Compound; Symmetry; Case; Functional; Result; experiment
monoclinic Pt2Au; C2/c; -; DFT-PBEsol; DOS within ~0.4 eV of EF 1.179 states/eV per atom; -
orthorhombic aluminium tantalate (AlTaO4); Cmc21; -; DFT-PBEsol; "unit-cell edge length a 3.632 Å; unit-cell edge length b 15.94 Å; c-axis lattice parameter 4.938 Å; calculated density 6.316 g cm⁻³; average distance from each atom to its closest neighbor 1.844 Å; mean bond length at the Ta site for 5-fold coordination 1.947 Å"; AlTaO4 (alumotantite, Pbcn): density 7.47 g/cm³
trigonal Pd5Ni; P-3m1; -; DFT-PBE; "DOS within ~0.2 eV of EF 1.681 states/eV per atom; spin polarisation of the electronic states near the Fermi level -41.93 %; maximum site-projected spin moment 0.962 μ_B"; -
monoclinic WMoS2Se2; Pm; 2D sheet, 1-layer-thick film; r2SCAN+D3(BJ); E_form -0.77 eV/atom; -
rhombohedral Ca3La3Pb2; R-3m; neutral missing Pb atom (site 2 of 2), 32-atom supercell; DFT (r2SCAN); "average outward displacement of the defect's nearest neighbors 0.081 Å; largest host-atom relaxation distance 0.089 Å"; -
Ga4N3Cl3; Cm; -; MACE-MPA-0+D3(BJ) (machine-learned potential); softest optical mode frequency at q = 0 (negative if unstable) 33.49 cm^-1; -
Bi4S3Te3; C2/m; -; PBE+D3(BJ); "unit-cell edge length a 20.31 Å; unit-cell edge length b 4.188 Å; c-axis lattice parameter 7.149 Å; calculated density 7.203 g cm⁻³; average distance from each atom to its closest neighbor 2.861 Å; conventional unit cell angle β 94.42 °"; -
orthorhombic Ca3SiO; Imma; -; DFT-PBEsol; V/N 20.3 Å³ per atom; Ca3SiO (Pnma): volume 20.98 Å³/atom (diffraction)